Simulation summary

According to HSE06@PBE, ordered MgGe0.5Si0.5O3 (No. 146) (biaxially strained by -2% in the (0001) plane) has a calculated smallest direct gap of 6.988 eV.

At the mBJ level, WSiO4 (No. 119) (remark: doubtful) shows a mean electron mass of 2.17 electron masses.

At the GGA-PBEsol level, ordered Mg0.75Zn0.25Te0.875Se0.125 (No. 44) shows a lattice constant a of 8.402 Å, a lattice constant b of 11.34 Å, a lattice constant c of 8.428 Å, a density of 5.163 g/cm³, a mean distance to the nearest neighbour of 2.678 Å and a shortest distance from Mg to its first shell of neighbours of 2.593 Å.

According to GGA-PBEsol, OsMnCoSi (No. 216) has a net moment of 1.0 μB per atom.

At the GGA-PBEsol level, ZrGeSiN4 (No. 8) shows a mean distance from the Zr site to its 6 nearest neighbours of 2.162 Å.

According to SCAN, PbHfSi3O9 (No. 188) has a hole mass (harmonic mean over directions) of 1.142 m_e.

According to LDA, ordered FeNi2Ge0.5Si0.5 (No. 123) has a lattice constant a of 3.501 Å, a lattice constant c of 6.936 Å, a density of 8.736 g/cm³, a mean distance to the nearest neighbour of 2.444 Å, a shortest distance from Fe to its first shell of neighbours of 2.434 Å and a longest distance from Fe to its first shell of neighbours of 2.494 Å.

At the GGA-PBEsol level, TaRuO4 (No. 47) shows a volume of 11 Å³ per atom.

At the r²SCAN level, MgTe (Fm-3m) shows a bulk modulus of 51 GPa.

At the GGA-PBEsol level, ordered Sr0.5Ca0.5CuO2 (No. 123) (biaxially strained by -3% in the (110) plane) shows a lattice constant a of 3.830 Å, a lattice constant c of 6.389 Å, a density of 5.656 g/cm³, a mean distance to the nearest neighbour of 2.060 Å, a shortest distance from Sr to its first shell of neighbours of 2.550 Å and a longest distance from Sr to its first shell of neighbours of 2.550 Å.

At the MACE-MPA-0 (machine-learned potential) level, SnGeSi4 (No. 8) shows an energy of formation of 0.2 eV per atom.

At the HSE06@PBE level, ordered In0.5Al0.5P (No. 156) shows a calculated band gap of 2.2 eV. Measurements on In0.5Al0.5P (alloy, F-43m) find a smallest direct gap of 2.69 eV (film, 5 K).

According to r2SCAN+rVV10, L12 NbRu3 (No. 221) (pressure: 2.5 GPa) has a volume of 14 Å³ per atom.

At the GGA-PBE level, a sheet of SnO (+1.6% biaxial strain in its plane) shows a calculated smallest direct gap of 2.949 eV.

At the rigid-ion Morse (force field) level, Ca2TiSnO6 (Pmm2) (remark: doubtful; without LO-TO splitting) shows a top optical phonon of 835 cm⁻¹.

At the r2SCAN+D3(BJ) level, PtSSe (No. 164) (12% unlike-species pairs, P-3m1 ordering) (remark: doubtful: it includes the strain energy of another functional's geometry) shows an energy of formation of -0.5 eV per atom.